| Compound | Space group | System | lab value | Method | Remark | Result |
|---|---|---|---|---|---|---|
| KHg(OCN)3 | Pnma | - | - | DD-r²SCANH with spin-orbit coupling | - | E<sub>g</sub>^dir − E<sub>g</sub> (DD-r2SCANH) 0.16 eV |
| tetragonal Au<sub>3</sub>Pd<sub>4</sub>Sn | I4/mmm | - | - | DFT-r2SCAN | - | ρ<sub>calc</sub> 14.30 g/cm³; E<sub>compound</sub> − E<sub>competing</sub> phases 13 meV per atom; cohesive energy 4.00 eV per atom; density of states at the Fermi energy 0.37 per eV per atom |
| monoclinic Hf<sub>3</sub>O<sub>8</sub>Sr<sub>2</sub> | C2/m | - | - | an estimate of Ce³⁺'s light (r²SCAN+U ΔSCF and a learned potential's force constants, scaled to measurement) | - | estimated Ce³⁺ 5d→4f emission energy 3.33 eV |
| (102)-oriented tetragonal BGeTa<sub>4</sub> surface | P4/mcc | - | - | DFT-r2SCAN | on (102), O next to Ta, H to Ge and Ta | r2SCAN E<sub>act</sub> for H<sub>2</sub>O_ads dissociation 0.34 eV; E<sub>TS</sub>(H<sub>2</sub>O dissociation, r²SCAN) -0.885 eV |
| tetragonal CdCu<sub>4</sub>S<sub>8</sub>Sn<sub>2</sub>Zn | P-42m | - | - | the study of doping limits (r²SCAN+rVV10, against HSE06's band edges) | - | n-type Fermi-level pinning position below the conduction band edge 0.45 eV; lowest Fermi level attainable by p-type doping, referenced to the VBM 0.20 eV |
| tetragonal Ba<sub>3</sub>Sn<sub>2</sub> | P4<sub>3</sub>2<sub>1</sub>2 | - | - | DFT-r2SCAN | - | ρ<sub>calc</sub> 5.36 g/cm³; E<sub>compound</sub> − E<sub>competing</sub> phases -3 meV per atom; cohesive energy 3.33 eV per atom |
| (041)-oriented orthorhombic Ca<sub>3</sub>Ni<sub>2</sub>Sn<sub>3</sub> surface | Cmcm | spin-unpolarized | - | DFT-r2SCAN | - | specific surface energy 0.71 J/m² |
| triclinic CaGe<sub>2</sub>O<sub>5</sub> | P-1 | - | - | DFT-r2SCAN | - | formation energy from the elements -2.28 eV per atom |
| (130)-oriented tetragonal GaNd<sub>5</sub>Se<sub>4</sub> surface | I4/m | - | - | RPBE | - | adsorption energy of atomic nitrogen at the GGA-RPBE level -0.17 eV |
| As2Se2S | Pnma | - | As2Se2S (amorphous): optical gap 1.62 eV (298 K, glass; edge at 15% transmission, 0.178 cm thick (absorption about 8 cm-1), optical transmission) | DFT-HSE06 | - | calculated electronic band gap 1.05 eV |
| RbCrF4 | C2/c | - | - | r²SCAN+U | - | volume per atom 14.8 Å^3/atom |
| Hg3CdTe4 | P-43m | interstitial Cd | - | a hydrogen-like model (on r²SCAN+rVV10's band mass) | a hydrogen-like estimate | E<sub>C</sub> − E<sub>D</sub> 0.00 eV; deepest defect transition level, from the nearer of the VBM and CBM 0.01 eV |